Simulation summary

When SnSbSe2F [C2/m] is calculated with HSE06+D3, the atomic volume is 23.0 Å^3/atom.
We ran r2SCAN+rVV10 on Ge4TeSe3 [R3m] and found that its theoretical density is 5.56 g/cm³, its energy above the convex hull of competing phases is 65 meV/atom and its E_coh is 3.49 eV atom⁻¹.
When CoRu2B(001) surface [Pnma] is calculated with DFT (r2SCAN), the work function φ is 4.91 eV.
We ran r2SCAN, with a core hole on L12 Pd3Pt (element: Pt) and found that its average Pt 4f7/2 binding energy (core-hole method) is 70.71 eV and its site-to-site spread in Pt 4f7/2 binding energy (max − min) is 0.00 eV.
When Hg2TeF5 [Cm] (wavelength: 633, thickness: 10) is calculated with DFT (r2SCAN), the CIE a* is 0.00, the b* is 13, the metric chroma (C*) is 13, the solar absorptance of a flat surface is 68 %, the visible light transmittance of a film 10 nm thick is 85 % and the photon-energy span of the hyperbolic band is 1.18 eV.
When Pd4ZnAl3(001) surface [P4/mmm] is calculated with DFT (r2SCAN), the specific surface energy is 1.48 J/m2.
We ran hybrid DFT (HSE06) on Ag2ZnSiTe4 [I-42m] and found that its calculated Eg is 0.93 eV.
We ran r2SCAN+U on Ta2V4O9 [P321] and found that its compression modulus is 172 GPa.
We ran DFT (r2SCAN) on NdPt2B2C [I4/mmm] and found that its theoretical density is 11.89 g/cm³, its energy above the convex hull of competing phases is 17 meV/atom and its density of states at the Fermi level is 0.35 per eV per atom.
When Pb7Bi4Se13 [C2/m] is calculated with hybrid DFT (HSE06), the HSE06 Fermi surface complexity factor for electrons is 1.8, the me* (HSE06, lightest direction) is 0.09 m₀, the HSE06 conduction-band effective mass in the heavy-mass direction is 5.21 m₀, the minimum same-k energy spacing from the lowest conduction band to the next near the conduction band minimum in HSE06 is 0.16 eV, the assured electron complexity factor (HSE06) is 1.8 and the assured DOS mass md* for electrons from HSE06 is 0.24 m₀.
When CaLaCu2O4 [I4/mmm] is calculated with DFT (r2SCAN), the atomic volume is 12.7 Å^3/atom.
Experimentally, LiNbO3 (R-3) has a volume of 11.26 Å³/atom (diffraction). When ilmenite LiNbO3 is calculated with DFT (r2SCAN), the atomic volume is 11.1 Å^3/atom.
When Ca2TaNbO4F2 [Ima2] is calculated with hybrid DFT (HSE06), the calculated Eg^dir is 2.59 eV.
When ordered W0.5Mo0.5Tc [Fm-3m] is calculated with DFT (r2SCAN), the elastic shear modulus is 115 GPa and the E is 306 GPa.
We ran DFT (r2SCAN) on B3O2F5 [P2_1/c] and found that its total (electronic + ionic) dielectric constant is 2.9.
When Al5Pb2Te2 [P4/m] is calculated with r2SCAN+rVV10, the magnetization M is 0.00 Bohr magnetons per atom.
When Mo2O3 [Ia-3] is calculated with r2SCAN+U, the magnetization M is 0.00 Bohr magnetons per atom.
When CdGa2SiP4 [I-42m] is calculated with DFT (r2SCAN), the calculated Eg^dir is 1.76 eV.
We ran DFT (r2SCAN) on Pt2Ga2O7 [P2/m] and found that its atomic volume is 11.1 Å^3/atom.
We ran DFT (r2SCAN) on BiMg2GaO6 [R3] and found that its theoretical density is 6.43 g/cm³, its energy above the convex hull of competing phases is 36 meV/atom and its E_coh is 4.59 eV atom⁻¹.
We ran DFT (r2SCAN) on MgCo6Si6 [P6/mmm] and found that its magnetization M is 0.00 Bohr magnetons per atom.
When Ca2YS3 [P-3m1] is calculated with r2SCAN, for the best-conducting or the mean polarisation, the photon energy at which the interband ε2 reaches 1 for the best-conducting or the mean polarization is 0.96 eV and the lowest plasmon excitation energy (polarization-averaged or polarized along the best-conducting direction) is 1.91 eV.
When La6MoO12 [R-3] is calculated with DFT (r2SCAN), the κL along a at room temperature (BTE, r2SCAN) is 2.81 W/m·K, the lattice thermal cond. κ_latt ∥ b (T = 300 K, r2SCAN, Boltzmann eq.) is 2.81 W/m·K, the lattice thermal conductivity along [001] at room temperature obtained by solving the BTE with r2SCAN force constants is 3.69 W/m·K, the mean free path above which phonons carry half of the heat at room temperature (Boltzmann transport, r²SCAN) is 42.4 nm, the lattice contribution to the thermal conductivity at room temperature (directional average, single isotope per element, r2SCAN + BTE) is 3.11 W/m·K and the 4ph scattering rate Γ_4ph normalised by the total rate for heat-carrying modes at room temperature (BTE with r2SCAN force constants) is 5.5 %.
We ran PBEsol+U, on the structure from r2SCAN+rVV10 on Bi2VTe4 [R-3m] and found that its high-frequency dielectric constant is 21.21.
When Ti2PoO6 [Pbcn] is calculated with PBEsol-1/2, the direct–fundamental bandgap difference ΔEg (PBEsol-1/2) is 0.10 eV.
We ran r2SCAN+U on CaNi2(VO)2(PO4)4 [Pmc2_1] and found that its ΔHf is -2.37 eV atom⁻¹.
We ran DFT (r2SCAN) on Mg2Zr6CN7 [Fm-3m] and found that its atomic volume is 11.8 Å^3/atom.
We ran DFT (r2SCAN) on La10Se9S10 [P-4] and found that its atomic volume is 25.0 Å^3/atom.
We ran DFT (r2SCAN) on Zr3Ti2AlSi2N [Cmcm] (remark: the magnetic order is undecided) and found that its site magnetic moment (max.) is 0.41 Bohr magnetons, its magnetization is 0.08 T, its absolute value of the spin polarization at EF is 11 % and its energy change from FM to the most stable non-FM ordering is 0.4 meV per magnetic atom.
We ran DFT (r2SCAN) on Sr3C6F5 [P-6m2] and found that its width of the transparency window above the lowest plasmon is 1.59 eV, its photon-energy span of the hyperbolic band is 2.01 eV, its metric chroma (C*) is 82, its L* value is 71, its CIE a* is 8 and its b* is 81.
We ran PBE0 on LuBO3 [P6_3/m] and found that its calculated Eg is 7.47 eV.
When the (0001) surface of SnWS2 [P63/mmc] is calculated with r2SCAN+rVV10, the specific surface energy is 0.15 J/m2.